{"formula": "Ag3BiNiO6", "sg": "C2", "xc": "r2SCAN+U", "shear modulus [GPa]": 26, "Young's modulus [GPa]": 73}
{"formula": "MgTiNi2Bi2", "sg": "I-42d", "case": "(101) surface, no spin", "xc": "r²SCAN", "remark": "may be polar", "surface energy [J/m2]": 1.26}
{"formula": "Be2ZnHgTe4 (001) surface", "sg": "I-4, No. 82", "xc": "r2SCAN+rVV10", "surface energy [J/m2]": 0.57}
{"formula": "TiV2O7", "sg": "R-3", "xc": "r2SCAN+U+rVV10", "energy above competing phases [meV/atom]": 10}
{"formula": "Cs3P3O2F16", "sg": "P-1, No. 2", "xc": "r2SCAN+rVV10", "bulk modulus [GPa]": 21}
{"formula": "HfTiOs2", "sg": "Fm-3m", "xc": "r²SCAN", "shear modulus [GPa]": 130, "Young's modulus [GPa]": 332}
{"formula": "SiP3H", "sg": "R3, No. 146", "xc": "r²SCAN", "net moment [μB/atom]": 0.00}
{"formula": "In8Mn3CdO16", "sg": "P-4m2, No. 115", "case": "temperature: 300, grain: 50", "xc": "r2SCAN+U", "remark": "without scattering by spins", "lattice thermal conductivity in its best direction at 300 K by the Boltzmann equation in r2SCAN+U [W/(m K)]": 14.10, "mean lattice thermal conductivity with one isotope of each element at 300 K by the Boltzmann equation in r2SCAN+U [W/(m K)]": 14.02, "lattice thermal conductivity along a at 300 K by the Boltzmann equation in r2SCAN+U [W/(m K)]": 13.88, "lattice thermal conductivity along b at 300 K by the Boltzmann equation in r2SCAN+U [W/(m K)]": 13.88, "lattice thermal conductivity along c at 300 K by the Boltzmann equation in r2SCAN+U [W/(m K)]": 14.10}
{"formula": "ZnSb2 (100) surface", "sg": "Pbca, No. 61", "xc": "r²SCAN", "surface energy [J/m2]": 0.29}
{"formula": "Cs4CdGa12Bi6P4", "sg": "I-43m", "xc": "HSE06", "theoretical band gap [eV]": 0.63}
{"formula": "WO2", "sg": "Fm-3m, No. 225", "xc": "HSE06", "volume [Å³/atom]": 9.9, "experiment": "WO2 (P21/c): volume = 11.09 Å³/atom (diffraction)"}
{"formula": "InTiZrC", "sg": "P63mc, No. 186", "xc": "PBEsol", "density [g/cm³]": 6.77, "energy above competing phases [meV/atom]": 33, "states at Fermi level [per eV per atom]": 0.28}
{"formula": "Nb2Ti", "sg": "Fmmm, No. 69", "xc": "r²SCAN", "net moment [μB/atom]": 0.00}
{"formula": "PbP2N4", "sg": "Ama2, No. 40", "xc": "r²SCAN", "volume [Å³/atom]": 12.4}
{"formula": "CuBe2", "sg": "Fd-3m", "xc": "r2SCAN+rVV10", "bulk modulus [GPa]": 148}
{"formula": "Bi3SrBa6F8", "sg": "P4/mmm, No. 123", "xc": "r2SCAN+rVV10", "contrast of the reflectance between polarisations at 633 nm [points]": 56, "mean ε2 of the transitions between bands from 800 to 2500 nm": 0.0, "mean absorption of a small sphere in water from 700 to 1350 nm [μm² per μm³]": 37.5, "mean absorption of a small sphere in water from 400 to 700 nm [μm² per μm³]": 3.2}
{"formula": "TaOBr3", "sg": "P42/mnm", "xc": "BSE on r2SCAN", "linear dichroism of the O K edge [Mb]": 4.09, "depth of the O K edge's first peak under the conduction band by the Bethe-Salpeter equation [eV]": 0.6}
{"formula": "CrSi2-type Al2W", "xc": "r²SCAN", "width of the hyperbolic range of photon energy [eV]": 0.00, "chroma C*": 17, "lightness L*": 72, "redness a*": 5, "yellowness b*": 16, "least plasma energy over polarisations [eV]": 2.69}
{"formula": "Ga19Sb15P4", "sg": "R3, No. 146", "xc": "r²SCAN", "density [g/cm³]": 5.34, "cohesive energy [eV/atom]": 3.04}
{"formula": "rhombohedral AlBiO3", "xc": "r²SCAN", "shear modulus [GPa]": 72, "Young's modulus [GPa]": 183}
{"formula": "Pt3CaO6", "sg": "C2/m, No. 12", "xc": "r²SCAN", "lattice thermal conductivity along a at 300 K by the Boltzmann equation in r2SCAN [W/(m K)]": 23.09, "lattice thermal conductivity along b at 300 K by the Boltzmann equation in r2SCAN [W/(m K)]": 27.61, "lattice thermal conductivity along c at 300 K by the Boltzmann equation in r2SCAN [W/(m K)]": 10.07, "free path beyond which half of the heat is carried at 300 K by the Boltzmann equation in r2SCAN [nm]": 72.6, "mean lattice thermal conductivity with one isotope of each element at 300 K by the Boltzmann equation in r2SCAN [W/(m K)]": 19.21, "share of the heat-carrying phonons' scattering that is by four-phonon collisions at 300 K by the Boltzmann equation in r2SCAN [%]": 5.1}
{"formula": "Zn2HgK2GeTe6", "sg": "C2/c, No. 15", "xc": "r2SCAN+rVV10", "shear modulus [GPa]": 9, "Young's modulus [GPa]": 24}
{"formula": "Al2SiO5", "sg": "I41/amd", "xc": "r²SCAN", "density [g/cm³]": 3.38, "energy above competing phases [meV/atom]": 17, "cohesive energy [eV/atom]": 6.45, "experiment": "Al2SiO5 (orthorhombic): density = 3.21 g/cm³"}
{"formula": "Y3Ca2N4", "sg": "R-3m, No. 166", "xc": "r²SCAN", "shear modulus [GPa]": 33, "Young's modulus [GPa]": 87}